Calculated properties

With PET-OMAD-S (machine-learned potential), we obtain for the (010) facet of NiPdSi2 (space group Pmn21, No. 31) (21.5 Å slab) a γ_surf of 1.77 J m-2. Calculations on the (100) facet of GeN2OSi (space group P21, No. 4) (14.4 Å slab) with DFT-PBEsol yield an E_vac − E_CBM of 3.90 eV. Calculations on the (110) facet of tetragonal zircon bismuth vanadate (7.8 Å slab) with PET-OMat-S (machine-learned potential) yield a γ_surf of 0.51 J m-2. Calculations on an ultrathin sheet of Bi2Sb2SeTe5 with LDA (VWN) yield a calculated largest eigenvalue gap in the neighborhood of the Fermi level of 0.580 eV and a calculated HOMO-LUMO gap of 0.580 eV. Calculations on wurtzite AlN (space group P63mc) with DFT-r2SCAN yield a mean atomic volume of 10.4 Å³ per atom. Measurements on it find a volume of 10.43 Å³/atom (diffraction). With DFT-PBE, we obtain for a neutral vacancy on the barium sublattice (V(Ba)) (site 1 of 2) in Ba3O9TaTi2 (space group P4/mmm, No. 123) (30 atoms per supercell) a mean radial shift ⟨Δr⟩ of the defect's first neighbours (negative if inward) of 0.037 angstrom and a largest host-atom relaxation distance of 0.191 angstrom. With r2SCAN+rVV10, we obtain for Cd substituting for Sb (site 5 of 5) in BiSb5Se3Te6 (space group P1) (1 in 10) a substitutional energy of -0.29 eV. With DFT-PBE, we obtain for the (010) facet of Ge2SeSnTe2 (space group Cm, No. 8) (4.2 Å slab) an E_vac − E_CBM of 3.92 eV.